1. TlAgS2 (Pmc21): HSE06 volume per atom 26 Å^3/atom
2. KLaTiO4 (P21/m): r²SCAN computed energy gap 4.5 eV; vs experiment: KLaTiO4 (P4/nmm): band gap 4.09 eV (powder)
3. Ti3O4 (I41/a): r²SCAN+U volume per atom 12 Å^3/atom
4. silver telluride (P212121): r²SCAN+rVV10 net magnetic moment μ 0.0 μB per atom
5. FePt2Cu (I4/mmm): r²SCAN crystallographic density Dx 15.45 g cm⁻³, cohesive energy of the solid 5.31 eV atom⁻¹, density of states at the Fermi energy 0.401 per eV per atom; vs experiment: FePt2Cu (tulameenite, P4/mmm): density 15.6 g/cm³ (calculated from lattice constants, X-ray cell)
6. calcium chloride (Fm-3m): HSE06 computed energy gap 6.3 eV; vs experiment: CaCl2 (Pnnm): band gap 10.5 eV (single crystal, XPS and quantum yield)
7. K3TiPt4 (I-43m): r²SCAN volume per atom 26 Å^3/atom
8. Mn3OsO6 (P1), transition: Curie: PBE+U linear response θCW (linear response) -398 K, width of the magnon spectrum calculated by linear response 192 meV
9. Cs2MnFeCl6 (Amm2): r²SCAN+rVV10 site magnetic moment (max.) 4.38 μB, μ_0M_s 0.00 T, energy of the lowest non-ferromagnetic order relative to the ferromagnetic state -76 meV per magnetic atom
10. LiNbO3-type ZnTiO3 (R3c): GGA-PBE enthalpy of formation -2.3 eV atom⁻¹; vs experiment: ZnTiO3 (R-3): formation enthalpy -309.1 kcal/mol (298 K)
11. FeRuBr6 (P312): r²SCAN+U volume per atom 29 Å^3/atom
12. Tl3SbSe3 (R3m): optB86b-vdW net magnetic moment μ 0.0 μB per atom
13. Co2InTeSe2 (I-4m2): r²SCAN net magnetic moment μ 0.0 μB per atom
14. LiEuGaF6 (P312): r²SCAN+rVV10 (remark: the magnetic order is undecided) net magnetic moment μ 0.8 μB per atom
15. Fe4CuP (P-3m1): r²SCAN net magnetic moment μ 1.7 μB per atom
16. Fe2CoPt (P4/mmm): r²SCAN net magnetic moment μ 2.1 μB per atom
17. PtBrCl (P21): HSE06 computed energy gap 2.0 eV
18. AgAsO3 (R-3): HSE06 computed minimum vertical gap between the valence and conduction bands 2.21 eV
19. Pa4Ta4N11 (Pm): r²SCAN crystallographic density Dx 12.08 g cm⁻³, cohesive energy of the solid 7.32 eV atom⁻¹, density of states at the Fermi energy 0.55 per eV per atom
20. Cu2HgCl4 (I-42m): r²SCAN+rVV10 volume per atom 23 Å^3/atom
21. Ta5W2Re2Sn (R-3m): r²SCAN enthalpy of formation -0.2 eV atom⁻¹
22. CoAsTe (Pmn21): r²SCAN+rVV10 computed energy gap 0.0 eV
23. TbRu3B2 (P6/mmm): GGA-PBE enthalpy of formation -0.5 eV atom⁻¹
24. Be2Ti5O12 (P2/m): r²SCAN+U net magnetic moment μ 0.0 μB per atom